Calculated properties

At the r²SCAN level, orthorhombic N8Nb5 [Cmm2, No. 35] shows an average volume per atom of 11 Å^3/atom. At the r²SCAN level, cubic Au2In3Sn [Pn-3m, No. 224] shows an average volume per atom of 24 Å^3/atom. According to r²SCAN, triclinic CuGe6NiSc7Zr [P-1, No. 2] has an average volume per atom of 19 Å^3/atom. At the r2SCAN+rVV10 level, Cs6Ag3MnTa2Te12 [Fddd] shows an average volume per atom of 39 Å^3/atom. According to r²SCAN, rhombohedral La3Pt2 [R-3, No. 148] has an average volume per atom of 28 Å^3/atom. According to r²SCAN, orthorhombic Si [Pnna, No. 52] has an average volume per atom of 21 Å^3/atom. As measured, Si (Fd-3m) has a volume of 20.02 Å³/atom (300 K, diffraction). At the r2SCAN+rVV10 level, Au3TaTe4 [P-43m] shows an average volume per atom of 30 Å^3/atom. According to r2SCAN+rVV10, trigonal BeCdTe2 [P3m1, No. 156] has an average volume per atom of 26 Å^3/atom. At the r2SCAN+rVV10 level, rhombohedral BiSn2Sr [R-3m, No. 166] shows an average volume per atom of 33 Å^3/atom. At the r²SCAN level, orthorhombic Fe2NiSi3 [P2_12_12_1, No. 19] (spin-restricted) shows an average volume per atom of 11 Å^3/atom. At the r²SCAN level, tetragonal Cr4La3N20ThY8 [P422, No. 89] shows an average volume per atom of 13 Å^3/atom. At the r²SCAN level, La17ScZn17GeSi18 [Pmm2] shows an average volume per atom of 22 Å^3/atom. According to HSE06, orthorhombic AlKP2 [P2_12_12_1, No. 19] has an average volume per atom of 25 Å^3/atom. According to r²SCAN, hexagonal B2O2S [P6_3/mcm, No. 193] has an average volume per atom of 16 Å^3/atom. According to r2SCAN0, orthorhombic perovskite AlO3Sc has an average volume per atom of 9 Å^3/atom. When AlO3Sc (Pnma) is measured, the volume is 9.30 Å³/atom (283 K, diffraction). According to r2SCAN+rVV10, monoclinic Mo2O14Ta2W [C2/m, No. 12] has an average volume per atom of 14 Å^3/atom.